Computed values

When undoped ZnS0.5Te0.5 (alloy) is measured, the band gap is 2.36 eV.
Task: estimate the HSE result for a substitutional arsenic impurity at the sulfur site (AsS) (site 1 of 2) in Zn2STe (No. 160) (sublattice concentration 1/8).
Answer: calculated widest gap near the Fermi level 1.473 eV and calculated gap between filled and empty levels 0.000 eV

Q: What does HISS give for Sc4InGaN2 (No. 187)?
A: The calculated band gap is 0.0 eV.

Q: What does HSE12 give for the BaAgInP2(110) surface (No. 12) (8.1 Å slab)?
A: The ionization energy is 3.8 eV.

Q: What does GGA-PBEsol give for the (110) surface of VWCr2 (Fm-3m) (4.2 Å film)?
A: The calculated band gap is 0.0 eV.

Task: estimate the HSE result for the MgAg3Ga3(10-11) surface (No. 148) (12.2 Å slab) (remark: doubtful: it includes the strain energy of another functional's geometry).
Answer: surface energy 0.8 J/m2

Task: estimate the WC result for MoCr3Rh4 (No. 139) (remark: not the ground state).
Answer: density of states within about 0.2 eV of the Fermi level 0.822 states/eV per atom, spin polarisation near the Fermi level 4.77 % and largest spin moment on one atom 0.800 μB

Q: What does SG4 give for a substitutional platinum impurity at the ruthenium site (PtRu) in YRuIrB2 (No. 119) (sublattice concentration 1/5)?
A: The density of states within about 0.4 eV of the Fermi level is 0.307 states/eV per atom.

In the lab, undoped Cu2CdSnS4 (tetragonal, I-42m) shows a band gap of 1.39 eV.
Q: What does HSE give for Br substituting for S (site 1 of 3) in Cu2CdSnS4 (Pmn21) (1 in 16) (remark: doubtful)?
A: The calculated widest gap near the Fermi level is 0.428 eV.

Task: estimate the r²SCAN result for PtPdCu6 (P4/mmm).
Answer: lattice constant a 3.681 Å and lattice constant c 7.351 Å

Task: estimate the r²SCAN result for Li2GeO3 (lithium metagermanate) (No. 44).
Answer: mean electron mass 0.48 m_e

Task: estimate the HISS result for Y3AsTe2 (No. 164).
Answer: density of states within about 0.4 eV of the Fermi level 0.410 states/eV per atom

Task: estimate the r2SCAN+rVV10 result for a substitutional silver impurity at the molybdenum site (AgMo) in 2H-molybdenum(IV) telluride (sublattice concentration 1/8).
Answer: lattice constant a 3.558 Å, lattice constant c 14.46 Å, mean distance from the doped site to its 6 nearest neighbours 2.922 Å and change in volume per atom 2.557 %

Q: What does optPBE-vdW give for Cu3Sc2InO6 (No. 12)?
A: The elastic Debye temperature is 396.1 K.

Q: What does PET-MAD-S 1.6 (machine-learned potential) give for Sn2Pb3STe4 (No. 44)?
A: The energy of formation is -0.4 eV/atom.

Q: What does r²SCAN give for a neutral copper-site vacancy (VCu) in Ag7Cu (No. 65) (32 atoms per supercell)?
A: The density of states within about 0.4 eV of the Fermi level is 0.250 states/eV per atom.

Task: estimate the GGA-PBEsol result for a neutral rhodium-site vacancy (VRh) in Fe7Rh (No. 166) (32-atom simulation cell, Fe-rich chemical potentials).
Answer: defect formation energy 2.5 eV

Experiment gives YVO4 (I41/amd) a volume of 13.28 Å³/atom (diffraction).
Q: What does PET-OMat-S+D3(BJ) (machine-learned potential) give for YVO4 (yttrium vanadate) (No. 141)?
A: The volume is 13 Å³/atom.

Task: estimate the r²SCAN result for Sr3LaPd4As4 (C2/m).
Answer: energy of formation -1.2 eV/atom

Task: estimate the r²SCAN result for the SrAu5Ga(100) surface (No. 119) (7.1 Å slab).
Answer: density of states within about 0.2 eV of the Fermi level 0.286 states/eV per atom

Task: estimate the HISS result for a (100) film of HfZrTa2Si2 (about 8 Å thick, with Mo for the outermost Ta).
Answer: density of states within about 0.2 eV of the Fermi level 0.423 states/eV per atom, spin polarisation near the Fermi level -2.43 % and largest spin moment on one atom 0.311 μB

Task: estimate the r²SCAN result for HfSi4Ge2C7 (Cm).
Answer: mean electron mass 0.43 m_e

Q: What does mBEEF give for BaAg2SiSTe3 (No. 1)?
A: The energy of formation is -0.7 eV/atom.

When bulk CuSe2Cl (P21/c) is measured, the optical gap is 1.6 eV (single crystal, 298 K, spectral reflectance).
Q: What does HSE06+D3(BJ) give for a two-dimensional structure of CuSe2Cl (No. 14) (1L nanosheet)?
A: The calculated smallest direct gap is 2.035 eV and the hole mass (harmonic mean over directions) is 0.758 m_e.

Q: What does r2SCAN+SOC give for a neutral ruthenium antisite on the platinum site (RuPt) (5-fold site) in Y2RuPt3Ga4 (No. 115) (supercell size: 40 atoms, reference: pure elements) (remark: doubtful: it includes the strain energy of another functional's geometry)?
A: The defect formation energy is 1.7 eV.